defect chalcopyrite MnGa2S4: calculated and measured properties

### Lattice constant a
| source | value | notes |
|---|---|---|
| expt. | 5.46 Å | single crystal, X-ray diffraction |
| HSE06 | 5.511 Å | calculated |
| r2SCAN | 5.457 Å | calculated |
| PBE | 5.483 Å | calculated |
| PBEsol | 5.363 Å | calculated |

### Band gap
| source | value | notes |
|---|---|---|
| expt. | 3.47 eV | single crystal, in the basal plane, spectroscopic ellipsometry |
| GW (G0W0@r2SCAN) | 3.99 eV | calculated |
| PW91 | 1.23 eV | calculated |
| AM05 | 1.25 eV | calculated |
| r2SCAN+rVV10 | 2.51 eV | calculated |
| PBEsol | 0.87 eV | calculated |
| mBJ | 2.53 eV | calculated |
| r2SCAN | 2.53 eV | calculated |
| PBE | 1.15 eV | calculated |
| LDA | 0.79 eV | calculated |
| PBEsol+U | 1.94 eV | calculated |
| rVV10+U | 2.13 eV | calculated |
| r2SCAN+SOC | 2.12 eV | calculated |
| M05-2X | 5.73 eV | calculated |
| HSE06 | 3.52 eV | calculated |